- SRO [Imma]: PBE average DOS within approximately ±0.2 eV of the Fermi level 0.390 states/eV per atom, spin polarization near E_F -52.37 %, relative total energy (Cmcm phase taken as zero) -39.26 meV atom⁻¹
- PHF2 [P212121], -2.25% biaxial strain in the (001) plane, other dimensions held: vdW-DF-cx theoretical electronic band gap 2.7 eV
- lead telluride [Fm-3m]: LDA cell volume per atom 32 Å³ per atom [experiment: volume 33.73 Å³/atom (diffraction)]
- ordered Mg0.5Cd0.5Te [P3m1]: PET-MAD-S 1.6 (machine-learned potential) cell volume per atom 34 Å³ per atom